Calculated properties

Ba4SbP [#123], in the unit cell of Ba4AsP; r2SCAN; resistivity at 300 K: 71 μΩ cm
MgAl2Te4 [#166]; LDA; mean electron mass: 0.14 electron masses
Cd5ZnS4Se2 [#156]; PBEsol; calculated band gap: 0.6 eV
HfZnGa2 [P4/mmm]; AM05; density of states within about 0.2 eV of the Fermi level: 0.280 states/eV per atom; mean Fermi velocity: 8.193 10⁵ m/s
Ba3In2As3P [#5], under 2 GPa; PET-OMat-S (machine-learned potential) (remark: without LO-TO splitting); top optical phonon: 294 cm⁻¹
InMnVBr6 [#149]; r2SCAN; energy of formation: -1.2 eV per atom
CsLi2VO4 [#121]; PBEsol (remark: without LO-TO splitting); top optical phonon: 811 cm⁻¹
V4SnC2Se [P-6m2]; r2SCAN; lattice constant a: 3.149 Å; lattice constant c: 11.97 Å; density: 6.874 g/cm³; mean distance to the nearest neighbour: 2.223 Å
alpha-strontium metasilicate, (001) biaxial strain, ε = +3.6%; MACE-MPA-0 (machine-learned potential); volume: 16 Å³ per atom [lab value: unstrained SrSiO3 (C2/c): volume 14.92 Å³/atom (293 K, diffraction)]
PbNbP2O8 [C2/m]; HSE06 (remark: doubtful: a missing or small moment may come from starting with too little spin, or none); calculated band gap: 0.0 eV
GaSbNAs [#31]; r2SCAN (remark: without LO-TO splitting); top optical phonon: 550 cm⁻¹
FeRh3Al2 [#123]; PBEsol+SOC; calculated band gap: 0.0 eV